First-principles data

With AM05, we obtain for MgSc3Cu2 (P4/mmm) (on the lattice of MgSc3Ru2) a computed Eg of 0.00 eV.

Calculations on Zn2PbSiN4 (Pm) with DFT (PBEsol) yield a computed Eg of 0.00 eV.

Calculations on GeSi₆C (P3m1) (on the lattice of SnSi6C) with DFT (PBEsol) yield a computed Eg of 0.00 eV.

Calculations on Rb₂CuAuC₄ (Pmmm) (at 0.5 GPa) with HSE06 hybrid DFT yield a computed Eg of 3.01 eV.

Calculations on orthorhombic CrB with WC yield a computed Eg of 0.00 eV. In the lab, it shows a band gap of 0 eV (orthorhombic, Bf type, metallic, no gap).

Calculations on Nb₂Ga (P6̄2m) with r2SCAN meta-GGA yield a computed Eg of 0.00 eV.

With OFR2, we obtain for Li₇TaO₆ (R3) (+1.2% uniaxial strain along [0001]) a computed Eg of 4.54 eV.

With r2SCAN meta-GGA, we obtain for NaCaLuH₆ (P6̄) (-1.5% biaxial strain in the (0001) plane, other dimensions held) a computed Eg of 3.59 eV.

With WC, we obtain for SiC (Imm2) (at 2 GPa) a computed Eg of 0.20 eV. In experiments on SiC (6-layer polytype, P63mc) at ambient pressure, the band gap is 3.02 eV (an indirect gap, less the exciton's binding energy, at 4.2 K, by photoluminescence).

Calculations on ScF₃ (P3̄m1) with B1WC yield a computed Eg of 7.71 eV.

With rSCAN, we obtain for Mg₃MnSe₂Te₂ (R3m) (remark: not the ground state) a computed Eg of 1.19 eV.

With HSE12s, we obtain for Y₃BiO (Pm3̄m) a computed Eg of 0.00 eV.

With WC, we obtain for W₂CuPd₃ (Pmm2) a computed Eg of 0.00 eV.

With PBEsol+SOC, we obtain for delta-AuSn (P6₃/mmc) (+2.4% biaxial strain in the (0001) plane) a computed Eg of 0.00 eV. In the lab, unstrained AuSn (B8_1, P63/mmc) shows a band gap of 0 eV (a metal, no gap).

Calculations on CSe2 (Cmce) with HISS yield a computed Eg of 3.44 eV.

Calculations on LaYO₂ (R3̄m) with HSE06 hybrid DFT yield a computed Eg of 0.00 eV.